DFT results

Within LDA, IrCu2Al (P4/mmm) is found to have a calculated E_g of 0.00 eV.
ordered Cd₀.₅Zn₀.₅Te (P6₃mc, hexagonal) was studied in GLLB-SC, where its calculated E_g equals 1.19 eV.
Within optB86b-vdW, GaAuSTe (R3m, rhombohedral) is found to have a calculated E_g of 0.00 eV.
24R-SiC (+1% isotropic strain within the (0001) plane) was studied in LDA, where its calculated E_g equals 1.70 eV. Experiment gives unstrained SiC (24R, R3m) a band gap of 2.73 eV (8 K, exciton energy gap).
Within GGA-PBEsol, ordered Ta₀.₂₅Nb₀.₇₅As₀.₂₅P₀.₇₅ (Pmm2, orthorhombic) (-0.75% [100] uniaxial strain) is found to have a calculated E_g of 0.00 eV.
Within HSE06@PBE, ordered AlP₀.₅As₀.₅ (R3m, rhombohedral) is found to have a calculated E_g of 2.10 eV.
Within HSE06@PBE, cubic LaAlO3 (Pm-3m) (-1.5% uniaxial strain along [110]) is found to have a calculated E_g of 4.97 eV. Measurements on unstrained LaAlO3 (perovskite, R-3c) find a band gap of 5.6 eV.
2H-GaAs (-0.8% [11̄00] uniaxial strain) was studied in HSE06@PBE, where its calculated E_g equals 1.10 eV. In experiments on unstrained GaAs (sphalerite, F-43m), the band gap is 1.43 eV (at Γ).
Ge₂SbAsTe₅ (P3m1, trigonal) was studied in GW (G₀W₀@PBE) (remark: doubtful: the step to a band edge, which was taken from another method's bands, may not hold here), where its calculated E_g equals 0.21 eV.
Within revTPSS, SnPbSeTe (P4/mmm, tetragonal) is found to have a calculated E_g of 0.00 eV.
Within HSE06, BiNaS₂ (I4₁/amd, tetragonal) is found to have a calculated E_g of 1.26 eV. Experiment gives BiNaS2 (alloy, Fm-3m) a band gap of 1.4 eV (nanostructure, optical absorption).
KLiAu2S2 (Amm2) (+1.6% biaxial strain in the (001) plane) was studied in HSE06@PBE, where its calculated E_g equals 2.75 eV.
Al5P3As2 (I-4m2) was studied in revPBE, where its calculated E_g equals 1.56 eV.
MnCl₂ (P3̄m1, trigonal) (same cell size and shape as NiCl₂) was studied in rev-vdW-DF2, where its calculated E_g equals 0.95 eV.
A two-dimensional (2D) nanosheet of HfS₃ was studied in HSE06, where its calculated E_g equals 1.94 eV.
spinel Si₃N₄ was studied in HSE06@PBE, where its calculated E_g equals 4.75 eV. Experiment gives it a band gap of 4.8 eV (c (cubic)).
Within LDA, FeBi₂LaO₆ (R3, rhombohedral) (external pressure of 10 GPa) is found to have a calculated E_g of 1.02 eV.
NiMnP₂S₆ (C2, monoclinic) was studied in r²SCAN+rVV10, where its calculated E_g equals 0.97 eV.
Within LDA, HgPbS₂ (P3m1, trigonal) is found to have a calculated E_g of 0.61 eV.
Au3In4Sn2 (P-3m1) (+0.75% uniaxial strain along [0001]) was studied in r²SCAN+SOC, where its calculated E_g equals 0.00 eV.
Within GGA-PBEsol, ordered Mg₀.₇₅Cd₀.₂₅O (Pm3̄m, cubic) is found to have a calculated E_g of 1.03 eV.
AlSc₅N₆ (R3, rhombohedral) (same cell size and shape as Ga₅AlN₆) was studied in HSEsol, where its calculated E_g equals 4.44 eV.
Within HSE06@PBE, ordered Mg₀.₃₇₅Zn₀.₆₂₅O (Pm, monoclinic) is found to have a calculated E_g of 3.40 eV.
Al₂BiLaO₆ (I4̄2m, tetragonal) (same cell size and shape as LaYAl₂O₆) was studied in WC, where its calculated E_g equals 2.58 eV.
Within GGA-PBEsol, InScSi₂O₇ (C2, monoclinic) (-1% isotropic strain within the (001) plane) is found to have a calculated E_g of 3.66 eV.
YNaS₂ (R3̄m, rhombohedral) was studied in HSE06@PBE, where its calculated E_g equals 3.33 eV. Experimentally, YNaS2 (R-3m) has a band gap of 4.01 eV (doped, band edge in photoluminescence excitation).
Within HSE06, TaAlO₄ (P4̄m2, tetragonal) (external pressure of 4.5 GPa) is found to have a calculated E_g of 4.62 eV.
Within GGA-PBE, wurtzite CdTe (P63mc) is found to have a calculated E_g of 0.61 eV. Experimentally, CdTe (P63mc) has a band gap of 1.47 eV (film, UV-Vis absorption).
Within HSE06, Sc₂F₃Br₃ (R3, rhombohedral) is found to have a calculated E_g of 4.46 eV.
Within PBE0@PBE, Al₂Ga₃InN₆ (P3m1, trigonal) (+2.25% biaxial strain parallel to (0001), zero out-of-plane strain) is found to have a calculated E_g of 2.76 eV.
Within HSE06@PBE, ordered Ge₀.₅Si₀.₅O₂ (C2, monoclinic) (+4.5% uniaxial deformation along [001], cell otherwise fixed) is found to have a calculated E_g of 6.21 eV.
SnPdCuAg (R3m, rhombohedral) (external pressure of 3 GPa) was studied in r²SCAN, where its calculated E_g equals 0.00 eV.